{"formula": "Na2HgO2", "sg": "I4/mmm", "xc": "PET-OMat-S (machine-learned potential)", "volume [Å³/atom]": 16, "lab value": "volume = 15.58 Å³/atom (diffraction)"}